| Formula | Symmetry | System | Theory | Remark | Result | observed |
|---|---|---|---|---|---|---|
| Sc₄RuPd₂Zn | R3̄m, No. 166 | - | MACE-MPA-0 (machine-learned potential) | - | GH 39.41 GPa; Hill-averaged Young's modulus 104.0 GPa; elastic constant C11 148.8 GPa; elastic constant C12 76.53 GPa; elastic constant C13 62.30 GPa; elastic constant C33 162.8 GPa | - |
| epsilon-Cu3Sn | Pmmn | +3% shear strain between [010] and [100] | DFT (LDA) | - | mean density of states in a window of roughly ±0.2 eV centred on EF 0.263 states/eV per atom | - |
| GeCu₂O₄ | C2/c, No. 15 | - | N12 | - | magnetization M 0.00 μB per atom | - |
| Fe₂WCSn | P4/mmm, No. 123 | - | DFT-PBEsol | doubtful | MCA energy (positive for easy-axis anisotropy) 0.258 meV/atom; uniaxial magnetocrystalline anisotropy constant Ku (positive for easy axis) 3.260 MJ/m³ | - |
| ordered Cd₀.₇₅Zn₀.₂₅S | C2/m, No. 12 | - | DFT (r2SCAN) | - | ΔHf -0.68 eV/atom | - |
| PbMg₅Se₄Te₂ | P3m1, No. 156 | - | DFT (LDA) | - | theoretical Eg 1.26 eV | - |
| FePS₄ | C2/m, No. 12 | - | r2SCAN-L | doubtful: it includes the strain energy of another functional's geometry | ΔHf -0.35 eV/atom | - |
| D022 VPt3 | I4/mmm | - | OFR2 | - | magnetization M 0.23 μB per atom | saturation moment per atom 0.025 μB (4.2 K, high-field magnetization to 150 kOe) |
| Ti3PtS8 | R-3m | +4.5% biaxial strain in the (0001) plane | HSE06+D3 | - | a 7.065 Å; c lattice constant 17.54 Å; ρ_calc 3.910 g/cm³; average nearest-neighbour interatomic distance 2.421 Å; d_min(S–first shell) 2.407 Å; longest S bond length in the first coordination shell 2.448 Å | - |
| ordered In₀.₂₅Ga₀.₇₅Sb₀.₇₅As₀.₂₅ | R3m, No. 160 | - | PET-OMAD-S (machine-learned potential) | - | mean atomic volume 28.4 Å3/atom | - |
| Heusler MnCo₂Si | - | +1.6% biaxial strain in the (001) plane, other dimensions held | DFT-PBEsol | - | magnetization M 1.25 μB per atom | unstrained MnCo2Si (Fm-3m): saturation moment per atom 1.24 μB (bulk) |
| Sc3NiGa2Al3 | P-62m | - | SevenNet-l3i5 (machine-learned potential) | without LO-TO splitting | ω_max(Γ) 311 cm-1 | - |
| Li₃CoC₄ | Immm, No. 71 | - | HSEsol | - | mean density of states in a window of roughly ±0.2 eV centred on EF 0.046 states/eV per atom; degree of spin polarisation around EF -1.99 %; maximum site-projected spin moment 0.472 Bohr magnetons | - |
| BaAu₂GeS₂Se₂ | P2₁2₁2, No. 18 | - | DFT (r2SCAN) | - | mean atomic volume 26.9 Å3/atom | - |
| FeBi3O7 | C2221 | - | DFT-PBEsol | not the ground state | magnetization M 0.26 μB per atom | - |
| Al₃MoC₄ | R3̄m, No. 166 | - | vdW-DF-cx | doubtful: it includes the strain energy of another functional's geometry | ΔHf 0.22 eV/atom | - |
| ordered Hf₀.₅Ti₀.₅S₀.₅Se₁.₅ | Pm, No. 6 | +3% shear strain between [010] and [100] | HSE06+D3(BJ) | - | theoretical smallest direct gap 0.736 eV | - |
| Pt2AuSn4 | R-3m | - | r2SCAN-L | - | mean density of states in a window of roughly ±0.2 eV centred on EF 0.331 states/eV per atom | - |
| BaTa₄C₆ | P4/mmm, No. 123 | +2% uniaxial strain along [110] | r2SCAN+rVV10 | - | mean density of states in a window of roughly ±0.4 eV centred on EF 0.487 states/eV per atom | - |
| CuNbO3 | C2/m | - | DFT (r2SCAN) | - | theoretical smallest direct gap 1.293 eV | smallest direct gap 2.09 eV (powder, diffuse reflectance) |
| ordered In₀.₇₅Al₀.₂₅Sb₀.₂₅P₀.₅As₀.₂₅ | Ima2, No. 46 | +2% biaxial strain in the (001) plane, other dimensions held | DFT-PBEsol | - | E_strain 8.314 meV/atom; mean in-plane stress σ∥ (positive = tensile) 2.394 GPa | - |
| Ta2Ni3PdAu2 | Ibam | Ibam order with 25% unlike pairs | DFT (LDA) | - | mean density of states in a window of roughly ±0.4 eV centred on EF 0.719 states/eV per atom | - |
| Au₃Ag₆In₂ | C2/m, No. 12 | - | MACE-MPA-0 (machine-learned potential) | without LO-TO splitting | ω_max(Γ) 133 cm-1 | - |
| Sr₃Ta₂TiO₉ | P3̄m1, No. 164 | -2.4% uniaxial strain along [11-20], other dimensions held | DFT (LDA) | - | mean density of states in a window of roughly ±0.4 eV centred on EF 0.199 states/eV per atom; E_strain 7.919 meV/atom; stress along the uniaxial loading direction (positive for tension) -8.941 GPa | - |
| C₅H₃Br₂N | Fmm2, No. 42 | - | G0W0+BSE | - | binding energy of the lowest Q = 0 exciton 1.512 eV; excitation energy of the lowest-lying bright excitonic state 4.856 eV; refractive index at λ = 589 nm from the Bethe–Salpeter equation 1.849 | - |
| KVO₂ | C2/m, No. 12 | - | DFT-PBEsol | - | mean density of states in a window of roughly ±0.4 eV centred on EF 0.637 states/eV per atom; maximum site-projected spin moment 1.570 Bohr magnetons | - |
| W₅Mo₄Fe | P4/mmm, No. 123 | - | AM05 | - | mean density of states in a window of roughly ±0.2 eV centred on EF 0.604 states/eV per atom; degree of spin polarisation around EF 0.03 %; maximum site-projected spin moment 1.902 Bohr magnetons | - |
| ordered Mg₀.₅Cd₀.₅CuTe₂ | I4̄m2, No. 119 | - | MACE-MPA-0 (machine-learned potential) | - | lowest ω_opt(Γ) (< 0 if imaginary) -28.41 cm-1 | - |
| LaAs | Pm-3m | - | MS0 | - | mean density of states in a window of roughly ±0.2 eV centred on EF 0.319 states/eV per atom; mean Fermi speed 4.169 10⁵ m/s | - |
| bcc Sr | - | +1.5% biaxial strain in the (111) plane | r2SCAN+rVV10 | - | mean atomic volume 56.3 Å3/atom | unstrained Sr (Fm-3m): volume 56.32 Å³/atom (diffraction) |
| ordered Cd₀.₅Hg₀.₅Se₀.₅Te₀.₅ | P4/nmm, No. 129 | - | LAK | - | mean density of states in a window of roughly ±0.2 eV centred on EF 0.396 states/eV per atom | - |
| Ca₂CrO₄ | I4/mmm, No. 139 | spins ferromagnetic | RPA@r2SCAN | doubtful: it includes the strain energy of another functional's geometry | ΔHf -2.77 eV/atom | - |